{"compound": "TiCaN2", "space_group": "Pmmn", "expt.": "volume = 13.41 Å³/atom (293 K, diffraction)", "method": "r2SCAN meta-GGA", "volume [Å³/atom]": 13.3}
{"compound": "SrLi4Ge2O7", "space_group": "Cc", "method": "r2SCAN meta-GGA", "formation energy [eV/atom]": -2.28}
{"compound": "MoLi2O3", "space_group": "P-1", "method": "r²SCAN+U", "formation energy [eV/atom]": -2.13}
{"compound": "Li3SbS3", "space_group": "R3m", "method": "r2SCAN meta-GGA", "electronic permittivity by r2SCAN": 5.04}
{"compound": "Li3TiS3Br", "space_group": "Amm2", "method": "r²SCAN+rVV10", "net magnetic moment [μB/atom]": 0.00}
{"compound": "LiSb2", "space_group": "P4/mmm", "method": "r2SCAN meta-GGA", "formation energy [eV/atom]": -0.22}
{"compound": "In2Hg4BaGe2", "space_group": "P4/mmm", "method": "DFT (PBEsol)", "net magnetic moment [μB/atom]": 0.00}
{"compound": "Ni2YLiAs2", "space_group": "P-3m1", "method": "r2SCAN meta-GGA", "plasma energy in r2SCAN [eV]": 4.82, "resistivity at 300 K of a square wire 8 nm wide in r2SCAN [μΩ cm]": 31.3, "phonon-limited resistivity at 77 K by Ziman's formula in r2SCAN [μΩ cm]": 3.40, "rise of the phonon-limited resistivity with temperature at 300 K [% per K]": 0.36, "Drude lifetime of the electrons at 300 K in r2SCAN [fs]": 10.1, "ratio of the highest to the lowest resistivity by direction in r2SCAN": 1.29}
{"compound": "TaVP", "space_group": "Pnma", "method": "DFT (PBEsol)", "density [g/cm³]": 10.72, "states at Fermi level [per eV per atom]": 0.63}
{"compound": "GeCl2", "space_group": "P-3m1", "method": "r²SCAN+rVV10", "volume [Å³/atom]": 25.3}
{"compound": "Na2ZnS2", "space_group": "Ibam", "method": "r²SCAN+rVV10", "density [g/cm³]": 2.84, "energy above competing phases [meV/atom]": 13, "cohesive energy [eV/atom]": 3.19}
{"compound": "BaHfN2", "space_group": "P4/nmm", "method": "r²SCAN, averaged at 300 K", "mean hole mass [mₑ]": 0.84}
{"compound": "MoBr2F", "space_group": "C2/m", "method": "the learned potential PET-MAD, at its own relaxed structure and not DFT's", "volume in a learned potential, at its own relaxed structure [Å³ per atom]": 23.40, "formation energy in a learned potential, at its own relaxed structures [eV per atom]": -1.230, "energy above rivals in a learned potential, at its own relaxed structures [meV per atom]": 0.0}
{"compound": "Ga9Sb7H2Te2", "space_group": "Amm2", "method": "r²SCAN+D4", "density [g/cm³]": 5.26, "energy above competing phases [meV/atom]": 38}
{"compound": "HoNaS2", "space_group": "R-3m", "method": "HSE06 hybrid DFT", "remark": "4f levels left out", "calculated band gap [eV]": 3.10}
{"compound": "NaGeCl3", "space_group": "R3c", "method": "perturbation theory for the dielectric response (r²SCAN)", "electronic permittivity behind the polarons": 3.49}